First-principles data

According to r2SCAN+rVV10, Heusler Ni2TiGa in Fm-3m has a spin moment of Ni of 0.00 μB and a spin moment of Ti of 0.00 μB.
At the optB86b-vdW level, Nb4AlC3 in #194 shows a volume of 12.9 Å³ per atom.
According to B3LYP, rock-salt ytterbium monosulfide has a bulk modulus of 54 GPa. As measured, it has a bulk modulus of 74 GPa.
At the GGA-PBEsol level, CdSb-type zinc monoarsenide shows a computed least direct gap of 0.66 eV.
According to r²SCAN, double perovskite cesium sodium iron chloride in #225 has a cohesive energy of 3.34 eV per atom.
According to r²SCAN, Mn5Si3O12 garnet has a cohesive energy of 5.65 eV per atom.
At the r2SCAN+D3 level, dwornikite (NiSO4·H2O) shows a formation energy of -1.35 eV per atom.
At the vdW-DF3-opt2 level, 1T-vanadium diselenide shows a bulk modulus of 44 GPa. Measurements on VSe2 (P-3m1) find a bulk modulus of 46.5 GPa (1T trigonal, 300 K, high-pressure powder x-ray diffraction).
At the PBE0 level, Sr3Cu2Sc2O5S2 in I4/mmm (on the r2SCAN structure) shows a computed band gap of 3.80 eV. Experimentally, it has a band gap of 3.14 eV (undoped).
At the r2SCAN0 level, Cs2SO4 in Pnma (remark: the highest of several in any direction) shows a LO phonon at Γ of 1207 cm⁻¹.
At the G0W0 from r2SCAN level, Na2In2GeS6 in Cc (on the r2SCAN+rVV10 structure) shows a computed least direct gap of 4.05 eV. In the lab, Na2In2GeS6 (Cc) shows a band gap of 3.17 eV (powder, 298 K, UV-vis diffuse reflectance).
At the revTPSS level, Pb7Bi4Se13 in #12 shows a lattice constant a of 14.104 Å, a lattice constant b of 4.234 Å, a lattice constant c of 23.725 Å and a cell angle β of 96.73 degrees. In experiments on it, a = 13.991, b = 4.262, c = 23.432 Å (300 K, on the paper's own axes).